DFT results

When the (110) surface plane of Al2CoIr (Fm-3m) (thickness t = 16.5 Å) is calculated with r2SCAN meta-GGA, the calculated energy band gap is 0.00 eV. When the (001) surface of Mg2Zn (C2/c) (5.0 Å film) is calculated with DFT-LDA, the calculated energy band gap is 0.00 eV. In experiments on bulk AlN (wurtzite, P63mc), the band gap is 6.2 eV (298 K). We ran GGA-PBE on the (11-20) surface plane of wurtzite AlN (thickness t = 4.7 Å) and found that its calculated energy band gap is 2.02 eV. We ran PBE0@PBE on HfSnSi2O8 (Imm2) and found that its calculated energy band gap is 5.51 eV. We ran GGA-PBE on the (110) surface of antifluorite Li2Te (Fm-3m) (11.5 Å film) and found that its calculated energy band gap is 2.64 eV. We ran WC on the (110) surface of YHg (Pm-3m) (15.6 Å film) and found that its calculated energy band gap is 0.00 eV. Measurements on bulk NaS2Yb (R-3m) find an optical gap of 2.7 eV (roughly, at an unstated temperature, by optical absorption). We ran HSE06 hybrid DFT on the (11-20) surface plane of NaS2Yb (R-3m) (thickness t = 3.9 Å) (remark: 4f levels left out) and found that its calculated energy band gap is 4.05 eV. We ran PBE0@PBE on a nanosheet of ordered W0.5Mo0.5Te2 (Cm) (2-layer stack) and found that its calculated energy band gap is 2.15 eV. We ran PBE0@PBE on a nanosheet of BiS4SbSn (R3m) (2-layer stack) and found that its calculated energy band gap is 1.58 eV. We ran PBE0@PBE on AlBCO (P3m1) and found that its calculated energy band gap is 3.00 eV. In the lab, O6PbSb2 (P-31m) shows an optical gap of 3.54 eV (taking the edge as indirect, at an unstated temperature, by diffuse reflectance, on a powder). We ran HSE06 hybrid DFT on the (11-20) surface plane of rosiaite (O6PbSb2) (thickness t = 10.8 Å) and found that its calculated energy band gap is 3.53 eV. In the lab, SSeSn (alloy, P-3m1) shows a band gap of 1.59 eV (nanostructure, diffuse reflectance). We ran HSE06 hybrid DFT on SSeSn (P2/m) and found that its calculated energy band gap is 1.49 eV.